Computed values

Calculations on SrHI (strontium hydride iodide) (space group No. 129) with r2SCAN yield a mean atomic volume of 27.4 Å^3/atom. As measured, SrHI (P4/nmm) has a volume of 26.91 Å³/atom (diffraction).
Calculations on ZrTcP (space group No. 189) with r2SCAN yield a net magnetic moment μ of 0.00 μB/atom.
Calculations on the (111) surface of Pa3Sc (space group Pm-3m) with PBE yield a vacuum work function of 3.49 eV.
With r2SCAN, we obtain for the (110) facet of Y4Sn3 (space group No. 220) a surface energy σ of 1.29 J m-2.
Calculations on Ge incorporated in Si(001) at ε = −3.5% under As exposure with Δμ(As) = −0.13 eV with our DFT code (LDA) yield a surface free energy of 0.468 J m-2, a Δμ at which the surface clears of -0.940 eV, a mean value of the surface stress of 1.81 N/m, a distance in μ from phase coexistence of 0.81 eV and a segregation energy E_seg of 0.00547 eV.
With HSE06, we obtain for Ag3Bi5I12 (space group No. 146) a calculated direct band gap of 2.13 eV.
With VASP (PBEsol, Makov-Payne), we obtain for four-coordinate Cl with Sn and Ga neighbors in Y2O3 (Δμ(O) = −4 eV) an ionic relaxation energy for the first excess electron of 1.08 eV, an E_opt of the first trapped electron of 2.73 eV and a defect correlation energy U of -0.346 eV.
With HSE06 level and multiphonon plus radiative capture, with detailed balance, we obtain for Al8Ga28N36 containing mercury as an impurity a temperature of the DLTS peak of 628 K.